Calculated properties

orthorhombic Pb1 Se2 Te2 Zn3 (space group No. 38) was studied in BLYP, where its calculated Eg (direct) equals 1.164 eV.
In experiments on unstrained Mg2Si (Fm-3m), the volume is 21.22 Å³/atom (diffraction). Within vdW-DF-C09, Mg2Si (space group Fm-3m) (+2% uniaxial strain along [111]) is found to have an atomic volume of 21.8 A^3/atom.
tetragonal Fe₆GaGe (iron gallium germanide) (space group No. 123) was studied in HSE06 (remark: doubtful: it relaxed to a cell whose proportions differ from the given one's by over 8%), where its D(E) averaged from about 0.2 eV below to about 0.2 eV above EF equals 0.459 states/eV per atom, its spin polarization ratio near the Fermi energy equals -50.01 % and its largest atomic spin magnetic moment equals 3.162 μ_B.
Within PBEsol, hexagonal H1 I1 O1 Sr1 (space group No. 186) is found to have a θD from elastic constants of 209.2 K.